Calculated properties

PbSrCrBiSe6 (F-43m)
functional: WC
density of states within about 0.2 eV of the Fermi level: 0.771 states/eV per atom
spin polarisation near the Fermi level: 38.54 %
largest spin moment on one atom: 2.603 μB

ordered Ti₀.₅Zr₀.₅O₂ (I-4m2)
functional: DFT-PBE
density: 4.278 g/cm³
mean distance to the nearest neighbour: 1.999 Å
lattice constant a: 3.919 Å
lattice constant c: 10.26 Å
mean distance from the Ti site to its 6 nearest neighbours: 1.993 Å
measured: Ti0.5Zr0.5O2 (orthorhombic, Pbcn): density 5.15 g/cm³ (theoretical density from unit cell)

ordered ZnSe₀.₅S₀.₅ (P-4m2), +2% biaxial strain in the (001) plane, other dimensions held
functional: CHGNet 0.3.0 (machine-learned potential)
remark: without LO-TO splitting
highest zone-center phonon: 216 cm⁻¹

Mg4CuS5 (I4/mmm)
functional: DFT-PBEsol
formation energy: -1.2 eV per atom

GeSiCSn (P3m1)
functional: rev-vdW-DF2
density of states within about 0.4 eV of the Fermi level: 0.294 states/eV per atom

cubic BaTiO₃, -2.4% uniaxial strain along [110], other dimensions held
functional: DFT-r2SCAN
remark: without LO-TO splitting
highest zone-center phonon: 499 cm⁻¹
measured: unstrained BaTiO3 (P4mm): highest zone-centre phonon 515 cm⁻¹ (single crystal, Raman)

ordered Hf₀.₅Zr₀.₅O₂ (P2₁)
functional: DFT-PBE
remark: doubtful
hole mass (harmonic mean over directions): 2.588 m_e

LaYNi₂O₆ (lanthanum yttrium nickel oxide) (P4/mmm)
functional: DFT-PBE
lattice constant a: 3.790 Å
lattice constant c: 7.577 Å
density: 6.730 g/cm³
mean distance to the nearest neighbour: 2.042 Å

Sn₂Si₃Ge₄C (P3m1), at 2 GPa
functional: GFN1-xTB (tight binding)
volume: 22 Å³ per atom

ordered CdS₀.₅Se₀.₅ (P3m1), +0.5% biaxial strain in the (0001) plane
functional: HSE06@PBE
calculated smallest direct gap: 1.454 eV

MgTe (Fm-3m)
functional: PET-MAD-S 1.6 (machine-learned potential)
volume: 26 Å³ per atom
measured: MgTe (P63mc): volume 32.42 Å³/atom (diffraction)

Cd₅Al₃ intermetallic (Amm2)
functional: DFT-PBEsol
lattice constant a: 5.186 Å
lattice constant b: 5.678 Å
lattice constant c: 10.84 Å
density: 6.688 g/cm³
mean distance to the nearest neighbour: 2.813 Å
shortest distance from Cd to its first shell of neighbours: 2.839 Å